As measured, CaZrO3 (Pnma) has a volume of 12.87 Å³/atom (diffraction). SOGGA predicts that lakargiite (calcium zirconium oxide) has an average volume per atom of 13 Å³/atom. When CO2 (Pa-3) at ambient pressure is measured, the volume is 14.82 Å³/atom (150 K, diffraction). rVV10 gives rhombohedral carbon dioxide (CO₂) (#167) (at p = 1 GPa) an average volume per atom of 13 Å³/atom. HSEsol predicts that Y4Al5Zn (Amm2) (+1% uniaxial strain along [100]) has an average volume per atom of 22 Å³/atom. GFN1-xTB (tight binding) predicts that orthorhombic ordered Si₀.₅Ge₀.₅ (#51) has an average volume per atom of 23 Å³/atom. r2SCAN gives trigonal CaYLi₂Sn₂ (#164) an average volume per atom of 24 Å³/atom. MACE-MPA-0 (machine-learned potential) gives orthorhombic Cu₂SnS₂Te (#44) an average volume per atom of 23 Å³/atom. MACE-MPA-0+D3(BJ) (machine-learned potential) gives orthorhombic SrPb₃Ti₄O₁₂ (#38) an average volume per atom of 13 Å³/atom. r2SCAN predicts that tetragonal Cs₂ScI₅ (#123) ([001] axis strained uniaxially by -0.75%) has an average volume per atom of 51 Å³/atom. r2SCAN+D3(BJ) gives NbS2 (R-3m) (+4.5% uniaxial strain along [1-100]) an average volume per atom of 20 Å³/atom. r2SCAN+D3(BJ) gives alpha-krypton(II) fluoride (remark: doubtful) an average volume per atom of 18 Å³/atom. PET-OMat-S (machine-learned potential) gives cubic platinum dinitride (PtN₂) (#205) an average volume per atom of 10 Å³/atom. In the lab, Pd2Si (P-62m) shows a volume of 13.94 Å³/atom (diffraction). PBEsol gives Pd2Si (P-62m) an average volume per atom of 14 Å³/atom. PBEsol gives rhombohedral RhCo₂CuAl₄ (#166) an average volume per atom of 12 Å³/atom. PET-OMat-S (machine-learned potential) predicts that PdNi3Au3In3 (P3m1) has an average volume per atom of 18 Å³/atom. PBEsol gives Ag2SnBi (P3m1) an average volume per atom of 24 Å³/atom. r2SCAN+SOC gives MgCd4S4Te (R3m) (+2.4% uniaxial strain along [0001]) an average volume per atom of 27 Å³/atom.